hybrid DFT (HSE06) predicts that SnPbI4 (R-3m, No. 166) ((0001) in-plane biaxial strain of +1.5%) has a theoretical electronic band gap of 2.52 eV.
HSE06@PBE gives SnPtS4 (P2/m) (+2% biaxial strain in the (001) plane, other dimensions held) (remark: doubtful: the step to a band edge, which was taken from another method's bands, may not hold here) a theoretical electronic band gap of 1.42 eV.
DFT (PBEsol) predicts that NiPt2CoSi2 (R3m, No. 160) (at a pressure of 12 GPa) has a theoretical electronic band gap of 0.00 eV.
HSE06@PBE gives ordered Ga0.5Al0.5N (Cm, No. 8) ((001) in-plane biaxial strain of +1.2%) a theoretical electronic band gap of 3.90 eV.
DFT (r2SCAN) gives PbCO4 (P4/nbm, No. 125) a theoretical electronic band gap of 0.00 eV.
hybrid DFT (HSE06) predicts that Cu7InO4 (C2/m, No. 12) ((001) in-plane biaxial strain of +3.6%) has a theoretical electronic band gap of 1.50 eV.
Measurements on NaAsSe2 (gamma, monoclinic Pc) find a band gap of 1.87 eV (powder, 300 K, diffuse reflectance). DFT (r2SCAN) predicts that NaAsSe2 (R-3m, No. 166) has a theoretical electronic band gap of 0.99 eV.
hybrid DFT (HSE06) gives CuC5N3H4S (P2_1, No. 4) ((001) in-plane biaxial strain of +1%) a theoretical electronic band gap of 2.54 eV.
HSE06@PBE gives Ta2LuLaO8 (C2, No. 5) a theoretical electronic band gap of 5.90 eV.
In the lab, unstrained SnS2 (berndtite, P-3m1) shows a band gap of 2.1 eV. GW (G0W0 from PBE) predicts that 2H-SnS2 (P-3m1, No. 164) (uniaxial strain ε = -1% along [1-100]) has a theoretical electronic band gap of 2.03 eV.
DFT (LDA) gives AlInScN3 (P3m1, No. 156) a theoretical electronic band gap of 1.58 eV.
hybrid DFT (HSE06) predicts that Co3LaB4O12 (R32, No. 155) ((0001) in-plane biaxial strain of +3%) has a theoretical electronic band gap of 3.61 eV.
DFT (PBEsol) gives In4N2PSb (Cm, No. 8) (biaxially strained by +2% in the (001) plane, cell otherwise fixed) a theoretical electronic band gap of 0.00 eV.
GW (G0W0 from PBE) gives Li5PS4Cl2 (Amm2, No. 38) (uniaxial strain ε = +1.5% along [010]) a theoretical electronic band gap of 4.75 eV.
hybrid DFT (HSE06) predicts that ordered Ge0.25Si0.75O2 (C2, No. 5) has a theoretical electronic band gap of 6.55 eV.
hybrid DFT (HSE06) gives Y2ScInN4 (C2/m) (+2% biaxial strain in the (100) plane) a theoretical electronic band gap of 1.92 eV.
PBE0@PBE predicts that Ge3N4 (I-43d, No. 220) (at a pressure of 4 GPa) has a theoretical electronic band gap of 4.32 eV.
Experimentally, SnO (P4/nmm) at ambient pressure has a band gap of 0.7 eV (indirect, approximate). HSE06@PBE predicts that SnO (Cmc2_1, No. 36) (at a pressure of 6 GPa) has a theoretical electronic band gap of 1.55 eV.
In experiments on GeTe (R3m), the optical gap is 0.5 eV. GW (G0W0 from PBE) predicts that cubic GeTe (Fm-3m, No. 225) (remark: doubtful: the step to a band edge, which was taken from another method's bands, may not hold here) has a theoretical electronic band gap of 0.35 eV.
DFT (PBE) predicts that NaRb5Se3 (P-62m, No. 189) has a theoretical electronic band gap of 1.08 eV.
DFT (PBE) gives a sheet of ZrSn3S8 (-1.5% uniaxial strain in its plane, at right angles to a shortest lattice vector) a theoretical electronic band gap of 0.84 eV.
HSE06@PBE gives Be2C (Fm-3m) (-1.5% uniaxial strain along [111]) a theoretical electronic band gap of 1.89 eV.
In the lab, unstrained SiO2 (quartz, P3121) shows a band gap of 9.0 eV (approximate). HSE06@PBE gives alpha-quartz SiO2 ((0001) in-plane biaxial strain of -1%) a theoretical electronic band gap of 7.73 eV.
hybrid DFT (HSE06) predicts that an atomically thin sheet of ZrVSe4 has a theoretical electronic band gap of 0.00 eV.